## orthorhombic tin(II) selenide in Pnma, atomically thin sheet, 3 monolayers
LDA results
conduction band minimum below the vacuum level: 3.9 eV
experiment: SnSe (orthorhombic (GeS-type, Pnma)): electron affinity = 4.03 eV ((100) face, photoemission plus optical absorption)

## dicalcium lead tetraoxide (Ca2PbO4) in Pbam, (010) slab, t_film = 14.9 Å
HSE06@PBE results
conduction band minimum below the vacuum level: 3.5 eV

## SSeSn in P3m1, atomically thin sheet, layer number N = 1
PBE0@PBE results
remark: doubtful
conduction band minimum below the vacuum level: 4.5 eV

## dilithium telluride (Li2Te), (111)-oriented slab, ~11 Å thick
PW91+U results
conduction band minimum below the vacuum level: 1.8 eV

## ordered CdSe0.5Te0.5(100) surface in Pmn2_1, t_film = 4.4 Å
r2SCAN results
conduction band minimum below the vacuum level: 3.4 eV

## ordered InSe0.5S0.5 in Pm, atomically thin sheet, 2 monolayers
PBE+D3 results
conduction band minimum below the vacuum level: 4.7 eV

## ordered AlP0.5Sb0.5(11-20) surface in R3m, t_film = 8.3 Å
PBEsol results
conduction band minimum below the vacuum level: 4.2 eV

## magnesium monoxide (MgO), (110)-oriented slab, ~10 Å thick
PBE results
conduction band minimum below the vacuum level: 2.6 eV